Simulation summary

* ordered Cd0.75Zn0.25S0.5Se0.5 (P3m1), bismuth dopant on a selenium site (Bi_Se) (next to 4 Cd), 1/8 substitution: BLYP (remark: doubtful: the moment doesn't fit the electron count, so bands are partly filled on this k-mesh) net magnetic moment of the simulation cell (spin only) 0.619 Bohr magnetons, largest single-site spin moment (m_max) 0.290 Bohr magnetons
* alpha-divanadium pentoxide, germanium dopant on an oxygen site (Ge_O) (1-fold site), 1/20 substitution: vdW-DF (remark: doubtful: it includes the strain energy of another functional's geometry) energy of substitution 3.13 eV
* (110) ZrIrCuAl surface (F-43m), 4.4 Å thick film: DFT (r2SCAN) calculated bandgap 0.00 eV
* Co3PdNi3 (I4mm), (100) surface, 6.3 Å film: DFT-PBEsol E_vac − E_F 4.68 eV
* YScVAsO8 (I-4m2): DFT (LDA) calculated bandgap 3.40 eV
* Ta2Co3Ni3Al4 (I4/mmm): LAK electronic density of states near the Fermi level (within about 0.4 eV) 0.642 states/eV per atom
* FeNi5 (P2/m): DFT-PBEsol mean atomic volume 10.5 Å3/atom
* dilithium oxide (Fm-3m), molybdenum dopant on a lithium site (Mo_Li), 1/32 substitution: DFT (LDA) net magnetic moment of the simulation cell (spin only) 5 Bohr magnetons, largest single-site spin moment (m_max) 3.064 Bohr magnetons
* Ca2Au3Bi (P6/mmm), strontium dopant on a calcium site (Sr_Ca) (next to 12 Au and 2 Ca), 1/12 substitution: DFT-PBEsol energy of substitution -0.09 eV
* hafnon (hafnium(IV) silicate), (110) surface plane, 7.0 Å thick film: DFT-PBEsol calculated direct band gap 4.307 eV
* titanium monosilicide, (010) slab, about 8 Å thick, with niobium in place of the outermost titanium: DFT (LDA) electronic density of states near the Fermi level (within about 0.2 eV) 0.814 states/eV per atom
* ordered InP0.5As0.25Sb0.25 (Pm), neutral phosphorus monovacancy (V_P) (site 4 of 4), 32-atom supercell, elemental reference states: AM05 (remark: doubtful: it includes the strain energy of another functional's geometry) formation energy 2.13 eV
* (100) Li3ClI2 surface (Imm2), 6.4 Å thick film: HSE12s conduction band minimum below the vacuum level 1.70 eV
* (101) MgV2Rh3 surface (P4/mmm), 10.9 Å thick film: DFT (r2SCAN) electronic density of states near the Fermi level (within about 0.2 eV) 0.802 states/eV per atom
* Sc3FeGa3Sn2 (P-62m), neutral antisite gallium on the scandium sublattice (Ga_Sc), 27-atom simulation cell: DFT-PBEsol electronic density of states near the Fermi level (within about 0.4 eV) 0.439 states/eV per atom
* Sc2IrAl (Fm-3m), hafnium dopant on a scandium site (Hf_Sc), 1/16 substitution: hybrid DFT (HSE06) electronic density of states near the Fermi level (within about 0.4 eV) 0.231 states/eV per atom
* Zn3Hg2Se2Te3 (Cm): OFR2 (remark: doubtful: it includes the strain energy of another functional's geometry) E_form -0.40 eV per atom
* (110) RhPt4Al5 surface (P4/m), 4.8 Å thick film: DFT-PBEsol surface energy 1.91 J m-2
* HgZnTe2 (I-42d), (110) surface, 13.4 Å film: hybrid DFT (HSE06) avg. NN distance r_NN 2.674 Å, film thickness (nucleus to nucleus) 11.85 Å, shortest interatomic contact 2.594 Å
* NaFeO6I (P312): DFT-PBEsol net spin moment 0.22 μB/atom
* Ta2Pd9Ni (P4/mmm), neutral nickel monovacancy (V_Ni), 48-atom supercell, elemental reference states: DFT (r2SCAN) formation energy 0.42 eV
* ZnInNO (Pmc2_1): PBEsol+D3 (remark: doubtful: it includes the strain energy of another functional's geometry) E_form -0.75 eV per atom
* Ti6CrMnIr4 (Amm2): DFT (r2SCAN) electronic density of states near the Fermi level (within about 0.4 eV) 0.441 states/eV per atom, energy of mixing ΔE_mix (reference states: Ti6CrMn5 and Ti6CrIr5, both in space group Cmmm) -83.34 meV/atom
* (110) Fe4Al3Si surface (P4/mmm), 9.9 Å thick film: MS0 electronic density of states near the Fermi level (within about 0.2 eV) 0.303 states/eV per atom, spin polarization near the Fermi level -1.97 %, largest single-site spin moment (m_max) 2.209 Bohr magnetons
* hafnium(IV) sulfide (R-3m), two-dimensional crystal, 2L: HSE12 ionization energy 7.20 eV
* ordered Zr0.125Ti0.875N (Cmmm), neutral nitrogen monovacancy (V_N) (site 2 of 3), 32-atom supercell, elemental reference states: hybrid DFT (HSE06) (remark: doubtful: it includes the strain energy of another functional's geometry) formation energy 2.71 eV
* tribarium silicate (P-43m), antimony dopant on a silicon site (Sb_Si), 1/4 substitution: hybrid DFT (HSE06) calculated max. energy gap near E_F 2.213 eV, calculated E_LUMO − E_HOMO 1.234 eV, net magnetic moment of the simulation cell (spin only) 1 Bohr magnetons, largest single-site spin moment (m_max) 0.142 Bohr magnetons
* strontium metavanadate (C2/m): DFT-PBEsol (remark: doubtful) effective mass of electrons 1.76 m_0
* (100) Ca2CdAsBi surface (Cmc2_1), 4.5 Å thick film: DFT (r2SCAN) ionization energy 3.86 eV
* ordered Zr0.5Ti0.5O2 (I4_1md), neutral zirconium monovacancy (V_Zr), 36-atom simulation cell: MS2 calculated max. energy gap near E_F 1.743 eV, calculated E_LUMO − E_HOMO 0.000 eV [experiment: undoped Zr0.5Ti0.5O2 (alloy, Pbcn): band gap 3.65 eV (diffuse reflectance at room temperature)]
* Sn4GeS4Se6 (Cm): PET-MAD-S 1.6+D3(BJ) (machine-learned potential) B_0 38 GPa
* FrMnSb (P4/nmm), silicon dopant on an antimony site (Si_Sb), 1/8 substitution: DFT (r2SCAN) net magnetic moment of the simulation cell (spin only) 1 Bohr magnetons, largest single-site spin moment (m_max) 4.398 Bohr magnetons